Simulation summary

r2SCAN+rVV10 predicts that C12H10N2O4S in P-1, #2 has a distance to the next valence band of 0.40 eV.
r²SCAN gives Sc8P3NSe3 in R-3m, #166 a resistivity times mean free path along worst axis of 35.3 ×10⁻¹⁶ Ω m².
r²SCAN predicts that TiO2-II in Pbcn has a bulk modulus of 229 GPa. Measurements on it find a bulk modulus of 258 GPa (powder).
r2SCAN+U gives CsCaPuF6 in Imma, #74 a field gradient Vzz (Cs) of -6.41 ×10²¹ V/m², a field gradient's asymmetry (Cs) of 0.81, a quadrupole coupling size (Cs) of 0.531 MHz, a highest NQR line (Cs) of 0.106 MHz, a field gradient Vzz (Ca) of -3.44 ×10²¹ V/m² and a field gradient's asymmetry (Ca) of 0.36.